Calculated properties

- Al2Se3 in Cc: r²SCAN volume 25.4 Å3/atom [experiment: volume 24.63 Å³/atom (diffraction)]
- Li6AlCl9 in P-31m, metal: Li, role: anode: r²SCAN+rVV10 average potential for lithium uptake down to 0.05 V 1.27 V, lithium storage capacity with a lower cutoff voltage of 0.05 V 311 mAh/g, volumetric change when discharged against lithium to a 0.05 V cut-off 17 %